Simulation summary

According to PET-OMat-S (machine-learned potential), YTi4Mn5 (P4/mmm) has a ΔH_f of -0.12 eV atom⁻¹. At the LDA level, hexagonal Ni2In (remark: doubtful: it includes the strain energy of another functional's geometry) shows a ΔH_f of -0.01 eV atom⁻¹. According to PBEsol, tetragonal CaTiO3 (+1.5% uniaxial strain along [110], other dimensions held) has a lowest zone-center optical phonon frequency (negative if imaginary) of -131.4 cm-1. At the CAM-B3LYP level, ordered ZnSe0.2Te0.8 (I-4m2) shows a lowest zone-center optical phonon frequency (negative if imaginary) of 47.98 cm-1. According to rev-vdW-DF2, Pt2PdSe6 (P-31m) has a V/N of 20.8 Å^3/atom. At the PBEsol level, KInS2 (Pccn) (on the lattice of AgInS2) (remark: doubtful: a control may not isolate what it is meant to, or may not be quite as described) shows a median ħω of optical transitions of 5.458 eV. According to OFR2, ZrIr2Au (P4/mmm) has a ΔH_f of -0.60 eV atom⁻¹. According to PBEsol, ScCuOS (R-3m) has a ΔH_f of -2.00 eV atom⁻¹. According to PBEsol, Ti10Mn8FeRu (I4/mmm) has a V/N of 12.9 Å^3/atom. At the PBEsol level, YScCu2O2Se2 (P4mm) shows a ΔH_f of -1.96 eV atom⁻¹. According to LDA, MnFe3CoNi (Pm) (on the lattice of MnFe3PdNi) has an electronic DOS in a window of about ±0.2 eV centered on the Fermi energy of 1.532 states/eV per atom, a degree of spin polarisation around E_F of -3.12 % and a maximum site-projected spin moment of 2.480 Bohr magnetons. According to r2SCAN, GaB2As3 (P63mc) (+1% biaxial strain in the (0001) plane, other dimensions held) has a mean NN distance of 2.147 Å, a distance from arsenic to the closest atom in its first coordination shell of 2.083 Å and a longest As bond length in the first coordination shell of 2.438 Å. According to PBEsol, Pu (P21/m) (remark: doubtful) has a V/N of 16.9 Å^3/atom. Measurements on Pu (Fm-3m) find a volume of 24.89 Å³/atom (diffraction). At the r2SCAN level, UMn2Sn2 (I4/mmm) (remark: not the ground state) shows a degree of spin polarisation around E_F of 53.87 % and a maximum site-projected spin moment of 3.954 Bohr magnetons. According to PET-OMAD-S (machine-learned potential), AuZn3 (Pmm2) has a lowest zone-center optical phonon frequency (negative if imaginary) of 42.47 cm-1. According to MACE-MPA-0 (machine-learned potential), Cd4HgSe5 (I-4) has a lowest zone-center optical phonon frequency (negative if imaginary) of 33.97 cm-1.